Computed values

Calculations on SnGe2Te3 in I4/mmm with HSE06@PBE (remark: doubtful: the step to a band edge, which was taken from another method's bands, may not hold here) yield a computed minimum direct band gap of 0.478 eV.
With HSEsol, we obtain for InB2N3 in #156 (uniaxial strain ∥ [0001]: -3.6%, transverse dimensions constant) a computed minimum direct band gap of 1.383 eV.
With hybrid DFT (HSE06), we obtain for CdSiN2 in #160 a computed minimum direct band gap of 0.563 eV.
With DFT (r2SCAN), we obtain for ordered Hg0.5Zn0.5Se in #156 (biaxially strained by +0.8% in the (10-10) plane) a computed minimum direct band gap of 0.176 eV.
Experimentally, CuBr (F-43m) has a band gap of 3.0 eV. With GW (G₀W₀@PBE), we obtain for zincblende CuBr a computed minimum direct band gap of 1.083 eV.
Experiment gives MgSiN2 (Pna21) a smallest direct gap of 6.35 eV (film, optical transmittance). With PBE+D3(BJ), we obtain for orthorhombic MgSiN2 in #33 (+2.4% [010] uniaxial strain) a computed minimum direct band gap of 4.525 eV.
With PBEsol0, we obtain for Ga7N2P3As2 in #8 a computed minimum direct band gap of 1.930 eV.
Calculations on TaNbO5 in Pmc21 with HSE06@PBE yield a computed minimum direct band gap of 3.848 eV.